Simulation summary

Pd, neutral monovacancy, 27-atom supercell, referenced to the pure elements; GFN1-xTB (tight binding); formation energy: 0.87 eV [measured: Pd (Fm-3m): vacancy formation energy 1.85 eV (by positron annihilation)]
Ca, (110) slab, approximately 10 Å thick, with La on the outermost Ca sites; DFT-PBEsol; density of states within about 0.2 eV of the Fermi level: 2.301 states/eV per atom